Within r2SCAN+rVV10, C<sub>14</sub>H<sub>15</sub>FO<sub>3</sub>S (P-1) is found to have a calculated least direct gap of 3.67 eV.

Within HSE06 hybrid DFT, Fr<sub>2</sub>LaInBr<sub>6</sub> (Fm-3m) is found to have a calculated least direct gap of 3.37 eV, a calculated band gap with spin-orbit coupling of 3.30 eV and a calculated least direct gap with spin-orbit coupling of 3.33 eV.

Cs<sub>2</sub>CuFe<sub>3</sub>F<sub>12</sub> (P-1) was studied in r2SCAN+U, where its calculated least direct gap equals 0.70 eV.

Ce2OSBr2 (Pmc21) was studied in HSE06 hybrid DFT, where its calculated least direct gap equals 2.62 eV.

M'-type DyTaO<sub>4</sub> was studied in HSE06 hybrid DFT (remark: 4f levels left out), where its calculated least direct gap equals 6.12 eV, its calculated band gap with spin-orbit coupling equals 5.63 eV and its calculated least direct gap with spin-orbit coupling equals 6.07 eV.

SrSnSiO<sub>5</sub> (C2/c) was studied in HSE06 hybrid DFT, where its calculated least direct gap equals 5.27 eV, its calculated band gap with spin-orbit coupling equals 5.07 eV and its calculated least direct gap with spin-orbit coupling equals 5.27 eV.

Within HSE06 hybrid DFT, CrVO5 (Pnma) is found to have a calculated least direct gap of 2.35 eV.

In<sub>2</sub>NpBr<sub>4</sub>Cl<sub>2</sub> (C2/m) was studied in HSE06 hybrid DFT, where its calculated least direct gap equals 2.41 eV.

Sr<sub>7</sub>Zr(BO<sub>3</sub>)<sub>6</sub> (R-3) was studied in GW (G0W0@r2SCAN), where its calculated least direct gap equals 7.16 eV, its quasiparticle weight at valence top equals 0.79, its quasiparticle weight at conduction bottom equals 0.83, its calculated band gap with spin-orbit coupling equals 7.15 eV and its calculated least direct gap with spin-orbit coupling equals 7.16 eV.

Within HSE06 hybrid DFT, TlC<sub>4</sub>O<sub>2</sub>F<sub>2</sub> (P-1) is found to have a calculated least direct gap of 4.15 eV, a calculated band gap with spin-orbit coupling of 3.97 eV and a calculated least direct gap with spin-orbit coupling of 4.08 eV.

BaUCl<sub>6</sub> (R-3) was studied in HSE06 hybrid DFT, where its calculated least direct gap equals 3.34 eV.

RbCuCdS<sub>2</sub> (Cmme) was studied in HSE06 hybrid DFT, where its calculated least direct gap equals 3.39 eV and its calculated band gap with spin-orbit coupling equals 3.07 eV.

Within HSE06 hybrid DFT, C<sub>18</sub>H<sub>18</sub>CuN<sub>8</sub>O<sub>16</sub> (P-1) is found to have a calculated least direct gap of 2.99 eV.

Within HSE06 hybrid DFT, InAlSe<sub>3</sub> (Cmc2<sub>1</sub>) is found to have a calculated least direct gap of 2.09 eV and a calculated band gap with spin-orbit coupling of 1.95 eV.

Cu<sub>3</sub>In<sub>3</sub>O<sub>8</sub> (P2<sub>1</sub>/c) was studied in HSE06 hybrid DFT, where its calculated least direct gap equals 2.04 eV.

TlVBr4 (C2/m) was studied in HSE06 hybrid DFT, where its calculated least direct gap equals 2.00 eV and its calculated band gap with spin-orbit coupling equals 1.93 eV.

SrLaCuTe2S (Cmcm) was studied in r2SCAN+rVV10, where its calculated least direct gap equals 1.40 eV and its calculated band gap with spin-orbit coupling equals 0.81 eV.

CoSbS<sub>3</sub> (Pnma) was studied in r2SCAN meta-GGA, where its calculated least direct gap equals 0.92 eV and its calculated band gap with spin-orbit coupling equals 0.46 eV.

Tb<sub>3</sub>ReO<sub>7</sub> (Amm2) was studied in HSE06 hybrid DFT (remark: 4f levels left out), where its calculated least direct gap equals 1.75 eV.

Rb<sub>2</sub>SrMgI<sub>6</sub> (R-3) was studied in r2SCAN+rVV10, where its calculated least direct gap equals 4.10 eV and its calculated band gap with spin-orbit coupling equals 3.85 eV.

CaSF (I4/mmm) was studied in HSE06 hybrid DFT, where its calculated least direct gap equals 3.14 eV and its calculated band gap with spin-orbit coupling equals 3.11 eV.

Pr(OH)<sub>2</sub>Cl (P2<sub>1</sub>/m) was studied in r2SCAN meta-GGA (remark: 4f levels left out), where its calculated least direct gap equals 5.46 eV.

Within r2SCAN meta-GGA, Bi2CdO2Se2 (P42/nmc) is found to have a calculated least direct gap of 1.69 eV and a calculated band gap with spin-orbit coupling of 1.09 eV.

C9H6IN (P21/c) was studied in r2SCAN+rVV10, where its calculated least direct gap equals 2.52 eV and its calculated band gap with spin-orbit coupling equals 2.48 eV.

C<sub>12</sub>H<sub>8</sub>CdN<sub>8</sub> (C2/c) was studied in r2SCAN+rVV10, where its calculated least direct gap equals 2.48 eV.

Within r2SCAN+U, SrFe(TeO3)2 (C2/c) is found to have a calculated least direct gap of 2.28 eV and a calculated band gap with spin-orbit coupling of 2.25 eV.

Within HSE06 hybrid DFT, RbS2AtO8 (C2/m) is found to have a calculated least direct gap of 4.00 eV, a calculated band gap with spin-orbit coupling of 4.06 eV and a calculated least direct gap with spin-orbit coupling of 4.23 eV.

Within r2SCAN+rVV10, UOSeBr (R3m) is found to have a calculated least direct gap of 0.80 eV and a calculated band gap with spin-orbit coupling of 0.18 eV.

Experiment gives RbZn2(BO3)Br2 (R32) an optical gap of 5.79 eV (UV absorption edge). RbZn2(BO3)Br2 (R32) was studied in GW (G0W0@r2SCAN), where its calculated least direct gap equals 7.07 eV, its quasiparticle weight at valence top equals 0.79, its quasiparticle weight at conduction bottom equals 0.86, its calculated band gap with spin-orbit coupling equals 6.75 eV and its calculated least direct gap with spin-orbit coupling equals 6.95 eV.

Nb<sub>4</sub>H<sub>3</sub>Se<sub>2</sub>S<sub>6</sub> (P-6m2) was studied in HSE06 hybrid DFT, where its calculated least direct gap equals 0.33 eV.

Within HSE06 hybrid DFT, Sr2HgP2 (Cmc21) is found to have a calculated least direct gap of 1.07 eV, a calculated band gap with spin-orbit coupling of 1.08 eV and a calculated least direct gap with spin-orbit coupling of 1.08 eV.

Ba<sub>5</sub>SnS<sub>6</sub> (C2/m) was studied in r2SCAN+rVV10, where its calculated least direct gap equals 2.27 eV and its calculated band gap with spin-orbit coupling equals 2.06 eV.